{"compound": "TiCu2", "system": "(001) film, about 9 Å thick (on the ordered crystal's own axes)", "method": "LDA", "work function [eV]": 4.78}
{"compound": "ordered CoGe0.5Si0.5(100) surface", "space_group": "P21, no. 4", "system": "9.1 Å thin film", "method": "PBEsol", "work function [eV]": 4.60}
{"compound": "γ-CuTi-type ZrAg(001) surface", "system": "13.1 Å thin film", "method": "r2SCAN", "work function [eV]": 4.03}
{"compound": "iron(II) sulfide (FeS)", "system": "Li atom occupying a Fe lattice site (Li_Fe) in a sheet, x_Li = 5.56%", "method": "PBE", "work function [eV]": 4.75}
{"compound": "palladium diselenide (PdSe2)", "space_group": "Pa-3, no. 205", "system": "(100)-oriented surface, 6.2 Å thin film", "expt.": "PdSe2 (puckered pentagonal layered, Pbca): work function = 4.88 eV (film, 20 layers, Kelvin probe force microscopy)", "method": "LDA", "work function [eV]": 5.26}
{"compound": "WC-type molybdenum mononitride(11-20) surface", "space_group": "P-6m2, no. 187", "system": "5.7 Å thin film", "expt.": "MoN (phase not stated): work function = 5.33 eV (capacitor top electrode material)", "method": "PW91", "work function [eV]": 4.38}
{"compound": "dhcp copper(0001) surface", "system": "4.2 Å thin film", "expt.": "Cu (Fm-3m): work function = 4.8 eV (surface before alkali metal deposition)", "method": "PBE+D4", "work function [eV]": 4.72}
{"compound": "TiTaGe2Si2(100) surface", "space_group": "C2, no. 5", "system": "4.3 Å thin film", "method": "r2SCAN", "work function [eV]": 4.41}
{"compound": "MgAg3(100) surface", "space_group": "I4/mmm, no. 139", "system": "8.2 Å thin film", "method": "PBE", "work function [eV]": 3.75}
{"compound": "CoPdGe2(100) surface", "space_group": "Pmn21, no. 31", "system": "10.2 Å thin film", "method": "PBEsol", "work function [eV]": 4.61}
{"compound": "tetragonal Bi2Pd(100) surface", "system": "5.0 Å thin film", "method": "PBE", "work function [eV]": 3.97}
{"compound": "ordered Cs0.5Na0.5Au(110) surface", "space_group": "P4/mmm, no. 123", "system": "8.3 Å thin film", "method": "PBE", "work function [eV]": 2.92}